Computed values

[PW91] ZrTiPd2Sn2 [P-4m2]: calculated energy gap = 0.49 eV
[PBE+D3] SnGeS2Te2 [Pm, monoclinic], P = 3 GPa: calculated energy gap = 0.00 eV
[HSE06@PBE] t-hafnium oxide: calculated energy gap = 6.46 eV; vs observed: HfO2 (amorphous): band gap 5.7 eV (electron energy loss spectroscopy)
[PBE0] zircon-type lutetium orthovanadate [I41/amd, tetragonal]: calculated energy gap = 5.21 eV; vs observed: band gap 3.76 eV (optical absorption)
[revPBE] In2AlN2As [Pm, monoclinic], under biaxial strain of -0.8% in the (010) plane: calculated energy gap = 0.00 eV
[PBE+D3(BJ)] AlInGa2Sb4 [P-4m2, tetragonal], under biaxial strain of -1% in the (100) plane: calculated energy gap = 0.00 eV
[PBE] Ru3Ir2Co [C2/m, monoclinic]: calculated energy gap = 0.00 eV
[PBEsol] lithium bismuthate [R-3c, rhombohedral], lattice fixed to that of LiNbO3: calculated energy gap = 1.24 eV; vs observed: unstrained LiBiO3 (Pccn): optical gap 1.8 eV (diffuse reflectance)
[GW (G₀W₀@PBE)] rutile MgF2 [P42/mnm], +0.8% uniaxial strain along [110]: calculated energy gap = 11.09 eV; vs observed: unstrained MgF2 (P42/mnm): optical gap 11.8 eV (single crystal)
[optB88-vdW] Cs2Pb2Cl3Br3 [P-4m2, tetragonal], under biaxial strain of +1% in the (001) plane: calculated energy gap = 1.77 eV; vs observed: unstrained CsPbBr1.5Cl1.5 (alloy, Pnma): band gap 2.72 eV
[PBEsol] LuGaN2 [R-3m, rhombohedral], lattice fixed to that of ScGaN2 (remark: doubtful): calculated energy gap = 1.54 eV
[HSE06@PBE] Mg4CBr4 [I4/mmm, tetragonal]: calculated energy gap = 1.78 eV